Computed values

- F substituting for one Al atom at a depth of 4.7 Å in Al-terminated θ-CuAl2(001), F displaced from the lattice site after relaxation: r²SCAN+rVV10 on rescaled rev-vdW-DF2 geometries (remark: the same calculation in rev-vdW-DF2 missed its lab check on pure metals) substitutional formation energy E_f (μ_F from gaseous HF minus 1/2 H2, μ_Al from bulk solid Al) 0.23 eV
- a regular O atom near the interface of amorphous HfO2 on amorphous In3GaZn2O8, 0.7 Å into the amorphous In3GaZn2O8 from interface 2, total charge +1, reaction: O-H → H on another O, sought towards the channel's middle: r2SCAN (remark: one path at one site in one model; the end is hardly a minimum; only H's modes are counted, with one too many at the saddle; not checked against measurements) zero-point vibrational energy (ZPVE) correction to the forward barrier height, with H -0.092 eV, ZPE(TS) − ZPE(initial state), D isotope -0.065 eV, ΔE_ZPE,rev (H) -0.080 eV, ΔZPE‡_rev (D) -0.057 eV, zero-point vibrational energy (ZPVE) correction to the energy of reaction, with H -0.012 eV, change in reaction energy due to zero-point energy, deuterated -0.009 eV
- adsorbate layer of SiF on TaSi2(10-12) with Si termination, in-plane cell area 1.53 nm²: r²SCAN+rVV10//rev-vdW-DF2 (remark: not checked against measurements; the surface itself rearranges; lies above a mixture of thinner and denser layers in rev-vdW-DF2) average formation energy ΔE_form per adsorbed species at 5.9 adsorbates/nm², with gaseous HF, SiH4 and H2 as references -1.68 eV
- amorphous InZnO_x (In/Zn = 5/1), In atom (with a share of the trapped electrons; neighbours O at 2.10, 2.19, 2.32, 2.34 and 2.47 Å; nearest metal In at 2.84 Å; 2.22 Å from the defect) at an O vacancy (charge 0; the missing O was bonded to 4 In; nearest metals In at 2.1 Å, In at 2.2 Å, In at 2.6 Å, In at 2.7 Å and Zn at 3.3 Å): LAK on r²SCAN geometries (remark: such values missed their lab check, which had only other elements; a learned potential made the glass; the structure isn't a minimum in HSE06) nuclear quadrupole interaction constant C_Q(¹¹⁵In) -267 MHz, asymmetry ηQ of the quadrupole coupling tensor 0.83
- amorphous TiO2 with 4.1 OH/nm², reaction O-H* + Ru(tmm)(CO)3 → O-Ru(CO)3(tmm·H)* (Ru(tmm)(CO)3 = tricarbonyl(trimethylenemethane)ruthenium) at a full inhibitor layer of butylphosphonic acid (bound by BuPO3H2 + OH* → PC4H10O3* + H2O; 3.4 per nm²), 1.46 nm² supercell, gas pressure 10 Pa: transition-state theory on r²SCAN+rVV10 (remark: not checked against measurements; from a constrained structure, not a true saddle; one patch of a glass that a learned potential made; with estimated vibrations) log10 of the forward prefactor in s⁻¹ at 250 °C, with the adsorbed state as the initial state 12.7, common logarithm of the forward reaction rate coefficient (per second, from the adsorbed state) at 250 °C -43.7
- cubic Si (Fd-3m), Si PKA, E_PKA = 15.7 eV, one run, T = 0 K, 144 atoms, CN = 4 (Si), initial velocity along [0.03 -1 0.37], 43° off the PKA→bonded neighbor vector, impact parameter b = 1.2 Å to Si 4.3 Å ahead: PBEsol on r²SCAN geometries (remark: not checked against measurements) trajectory maximum of E_pot − E_pot(perfect crystal) 11.45 eV
- Hf(NMe2)4 adsorbed on bare MgO(100), 0.71 intact molecules per nm²: RPBE-D3//r²SCAN+rVV10 (remark: not checked against measurements) adsorption energy E_ads (negative = exothermic) -2.06 eV
- cubic diamond (C), substitutional fluorine, charge 0, spin 3/2, about C3v symmetry, nucleus: C with 4 C at 1.54 to 1.55 Å, 2.52 Å from the atom with the most spin, mean of 3 alike: r²SCAN on HSE06 geometries (remark: a state with opposed spins is lower; not HSE06's ground state) spin density integrated over the atom's Voronoi cell 0.022 electrons
- Al(N(CH3)2)3* on Al/Co-terminated CoAl(110): detailed balance with unit sticking on optB88-vdW//rev-vdW-DF2 (remark: the same calculation in rev-vdW-DF2 missed its lab check on binding energies) log10 of the desorption rate constant in s⁻¹ at 200 °C -8.9, log10 of the desorption rate constant in s⁻¹ at 300 °C -4.0, log10 of the desorption rate constant in s⁻¹ at 400 °C -0.7
- the gas-phase ion-pair formation e⁻ + RuI(CO)4 → Ru(CO)4⁺ + I⁻ + e⁻: ωB97M-V//ωB97X-D3(BJ) (remark: not checked against measurements; far from the other functionals) Eth (thermochemical, 0 K) 6.16 eV
- orthorhombic RuB2: rev-vdW-DF2 (remark: has imaginary modes) cell volume per atom 9 Å3/atom [measured: volume = 8.97 Å³/atom (diffraction)]
- cubic LiRhAl2 (Fm-3m), after r2SCAN structural relaxation: r²SCAN with spin–orbit coupling average Fermi velocity 9.14 ×10⁵ m/s
- monoclinic Ga2O3, oxygen interstitial, charge +1, spin 1/2, about C1 symmetry, nucleus: Ga with 4 O at 1.83 to 1.88 Å, 2.84 Å from the atom with the most spin: r²SCAN on HSE06 geometries (remark: the isotropic part lacks core polarization; in a test radical the isotropic part was over 25% off the all-electron value) isotropic hf interaction constant a of ⁶⁹Ga -7.69 MHz, anisotropic part (A∥ − a_iso)/2 of the ⁶⁹Ga hyperfine interaction 0.25 MHz
- formation of NH* and C* from CNH* on the Si/Ti termination of C54-TiSi2(131) (cell axes ordered a < b < c): harmonic transition-state theory on r²SCAN+rVV10//rev-vdW-DF2 (remark: the same calculation in rev-vdW-DF2 missed its lab check on barriers; the surface itself rearranges) log10 of the backward rate constant in site⁻¹ s⁻¹ at 300 °C and unit coverages -6.3
- the aqueous cleavage of the Si-O bond of Si(OH)2F-OSiH3 (a cluster model of SiO2) by NH2OH (by its O), 3 further explicit waters, etchant at 1 mol/L, associative path: DLPNO-CCSD(T)/CBS//B3LYP-D4 plus ωB97M-V/SMD solvation (remark: this method missed its lab check) reactant-complex free energy at 25 °C, referenced to the free reactants 23.0 kJ/mol, free energy of the Si–O bond-forming transition state TS1 relative to the isolated reactants at 25 °C 44.7 kJ/mol, free energy of intermediate 1 (adduct) at 25 °C with respect to the separated reactants 18.7 kJ/mol, ΔG(separated reactants → TS2) at 25 °C (H transfer) 80.0 kJ/mol, G(INT2, adduct) − G(separated reactants) at 25 °C 75.3 kJ/mol, Gibbs free energy of TS3 (Si-O bond cleavage) relative to the separated reactants at 25 °C 81.7 kJ/mol
- polar Pca2₁ ZrO2 containing Sr on 6.25% of cation sites together with compensating O-site vacancies on 3.12% of O sites, cell and ions relaxed to zero stress, single Zr30Sr2O62 SQS cell: r²SCAN+rVV10 CN_eff(Sr) 6.2, mean Sr bond length 2.455 Å, CN_eff(Zr) 6.5, mean Zr bond length 2.139 Å, CN_eff(O) 3.3, mean O bond length 2.142 Å